Calculated properties

## As2 O8 Ra3 in P-3
HSE06 hybrid DFT results
calculated direct band gap: 5.27 eV
calculated band gap with SOC: 5.22 eV

## Au4 F47 I1 P8 Sb4 in P1
HSE06+D3 results
calculated direct band gap: 4.07 eV
calculated band gap with SOC: 3.96 eV
ρ: 3.92 g cm⁻³

## CuSeO4 in P-1
r2SCAN+U+rVV10 results
calculated direct band gap: 2.40 eV

## Br4 F2 Hf3 Mo4 N6 S8 Zr3 in R3
HSE06 hybrid DFT results
calculated direct band gap: 2.27 eV

## Ag1 Al1 Be2 O4 in P-3m1
HSE06 hybrid DFT results
calculated direct band gap: 4.00 eV
calculated band gap with SOC: 3.45 eV

## trizinc divanadate in P2$_1$/c
HSE06 hybrid DFT results
calculated direct band gap: 4.78 eV
lab value: Zn3V2O8 (Cmce): band gap 2.96 eV (powder, UV-vis absorption edge with integrating sphere)

## Cd1 H4 K2 in Pnma
HSE06 hybrid DFT results
calculated direct band gap: 4.94 eV
calculated band gap with SOC: 4.90 eV

## B5 O10 Tl1 Zn1 in P2$_1$/c
HSE06 hybrid DFT results
calculated direct band gap: 3.39 eV

## Cr1 O4 Rb1 Ti1 in P2$_1$/m
HSE06 hybrid DFT results
calculated direct band gap: 3.89 eV

## alpha-elemental boron
HSE06 hybrid DFT results
calculated direct band gap: 2.50 eV
lab value: B (amorphous): smallest direct gap 2.08 eV (298 K, onset of direct absorption, tentative assignment, 0.37 um film, optical absorption)

## Rb2AcF5 in Cmcm
HSE06 hybrid DFT results
calculated direct band gap: 7.81 eV
calculated band gap with SOC: 7.60 eV

## orthorhombic ε-gallium sesquioxide
HSE06 hybrid DFT results
calculated direct band gap: 4.28 eV
ρ: 6.12 g cm⁻³
energy relative to competing phases: 21 meV per atom
lab value: smallest direct gap 4.9 eV (ε (κ)); Ga2O3 (α, R-3c): density 6.4 g/cm³

## Cu3 O8 W2 in P-1
HSE06 hybrid DFT results
calculated direct band gap: 1.64 eV

## bismuth pyrotitanate in P2$_1$2$_1$2$_1$
HSE06 hybrid DFT results
calculated direct band gap: 3.72 eV
lab value: Bi2Ti2O7 (Fd-3m): band gap 3.0 eV

## Mg3 Mo1 N4 in I-43m
HSE06 hybrid DFT results
calculated direct band gap: 2.03 eV
ρ: 4.66 g cm⁻³

## Li7Sr8Mg3Ga8Al14N31 in P1
HSE06 hybrid DFT results
calculated direct band gap: 3.26 eV
calculated band gap with SOC: 3.20 eV